Computed values

With evGW0@r2SCAN, we obtain for an Ag atom occupying a Cu lattice site (Ag_{Cu}) in copper indium telluride (CuInTe2) (I-42d, No. 122) (site fraction 1/8) a calculated maximum bandgap in the neighbourhood of the Fermi energy of 0.562 eV and a calculated highest occupied to lowest unoccupied eigenvalue gap of 0.562 eV. When undoped CuInTe2 (I-42d) is measured, the band gap is 1.06 eV.
Calculations on a neutral P vacancy (V_{P}) (site 4 of 6) in Ga2AlP3 (Cm, No. 8) (36-atom host supercell, chemical potentials taken from the elemental phases) with DFT-LDA (remark: doubtful: it includes the strain energy of another functional's geometry) yield a defect formation enthalpy ΔH_f of 3.91 eV.
Calculations on a neutral S vacancy (site 3 of 5) in a sheet of Sn2PtS5Se (27-atom cell) with DFT (PBEsol) (remark: doubtful) yield an ionization potential of 5.34 eV.
Calculations on a Sb atom occupying a Si lattice site (Sb_{Si}) in tribarium silicate (Ba3SiO5) (P-43m, No. 215) (site fraction 1/4) with AM05 (remark: doubtful: it includes the strain energy of another functional's geometry) yield a substitution energy E_sub of 6.87 eV.
Calculations on RuCo2Rh6 (Immm, No. 71) with TM (remark: doubtful: it includes the strain energy of another functional's geometry) yield a ΔE_f of 0.09 eV atom⁻¹.
Calculations on SrAgCu2Sb2 (P-3m1) with PET-MAD-S 1.6 (machine-learned potential) yield an incompressibility of 61 GPa.
Calculations on Nb3Co2Rh (Cm, No. 8) with DFT (r2SCAN) yield a mean bond length at the Rh site for 12-fold coordination of 2.753 angstrom and a mean bond length at the Co site for 12-fold coordination of 2.729 angstrom.
Calculations on V substituting for Hg (site 2 of 4) in Hg8STe7 (Fmm2) (1 in 16) with DFT (r2SCAN) (remark: doubtful: the moment doesn't fit the electron count, so bands are partly filled on this k-mesh) yield a net magnetic moment of the simulation cell (spin only) of 2.833 Bohr magnetons and a largest local magnetic moment (spin contribution) of 2.528 Bohr magnetons.
With DFT (r2SCAN), we obtain for neutral B at an interstitial site (B_{i}) in MgCu9In2 (C2/m, No. 12) (36-site supercell) an electronic DOS in a window of about ±0.4 eV centered on the Fermi energy of 0.332 states/eV per atom.
With rVV10, we obtain for I substituting for S (site 1 of 5) in Hf3Ta2S5Se5 (P3m1) (1 in 15) a substitution energy E_sub of 0.40 eV.
With hybrid DFT (HSE06), we obtain for ordered Cs1.5Na0.5AuAs (Pm, No. 6) a calculated bandgap of 1.28 eV.
Calculations on a Ge atom occupying a Mo lattice site (Ge_{Mo}) in Cr3Si-type Mo3Al (site fraction 1/24) with r2SCAN+D3(BJ)-ATM yield an electronic DOS in a window of about ±0.4 eV centered on the Fermi energy of 0.474 states/eV per atom.
With r2SCAN+rVV10, we obtain for a neutral Zr vacancy (next to 12 Cr and 4 Zr) in Zr3Cr8Al (P3m1) (36-atom cell, from the pure elements) a defect formation enthalpy ΔH_f of 4.90 eV.
Calculations on a Cr atom occupying a Ti lattice site (Cr_{Ti}) (site 1 of 2) in HfTi2NbN4 (P4mm, No. 99) (site fraction 1/8) with hybrid DFT (HSE06) (remark: doubtful) yield a net magnetic moment of the simulation cell (spin only) of 1.33 Bohr magnetons.
With hybrid DFT (HSE06), we obtain for a neutral Fe vacancy (V_{Fe}) (next to 4 Fe, 6 Ni and 2 Pd) in Fe6PdNi5 (Cmmm, No. 65) (36-atom host supercell, chemical potentials taken from the elemental phases) (remark: doubtful: it includes the strain energy of another functional's geometry) a defect formation enthalpy ΔH_f of 1.22 eV.
Calculations on a Cu atom occupying a Mn lattice site (Cu_{Mn}) (next to 3 Br and 3 Cl) in ordered MnClBr0.5I0.5 (Cm, No. 8) (site fraction 1/8) with PET-OMat-S (machine-learned potential) (remark: doubtful: it includes the strain energy of another functional's geometry) yield a substitution energy E_sub of 1.59 eV.
With DFT (PBEsol), we obtain for Ti3N (R-3c, No. 167) a volume of 13.4 Å³/atom.
With r2SCAN+SOC, we obtain for a neutral Y-on-Zn antisite in LaYRu2Zn (Imm2) (30-atom cell) an electronic DOS in a window of about ±0.4 eV centered on the Fermi energy of 0.696 states/eV per atom.
Calculations on a Se atom occupying an Al lattice site (Se_{Al}) in aluminum nitride (AlN) (Fm-3m, No. 225) (site fraction 1/27) with DFT (r2SCAN) yield a lattice constant a of 4.071 angstrom, an average bond length at the dopant site (6 nearest neighbors) of 2.162 angstrom and a per-atom volume change ΔV/V_0 of 2.448 %.
Calculations on the (110) surface of ZrTi2Nb2N5 (I4mm) (4.4 Å film) with hybrid DFT (HSE06) yield a calculated bandgap of 0.00 eV.
With DFT (PBEsol), we obtain for SrLa7 (Immm, No. 71) an incompressibility of 24 GPa.
With DFT (r2SCAN), we obtain for a neutral Ge vacancy (next to 1 C) in SnGe2C (P-6m2) (32-atom cell) (remark: doubtful: the result may have an error that comes from the set-up or the analysis) a mean radial shift ⟨Δr⟩ of the defect's first neighbours (negative if inward) of 0.191 angstrom.
With PBEsol+SOC, we obtain for GdPtSi (I41md, No. 109) a calculated bandgap of 0.00 eV.
Calculations on a Te atom occupying a P lattice site (Te_{P}) in tantalum phosphide (TaP) (I41md, No. 109) (site fraction 1/18) with hybrid DFT (HSE06) (remark: doubtful: it includes the strain energy of another functional's geometry) yield a substitution energy E_sub of 3.00 eV.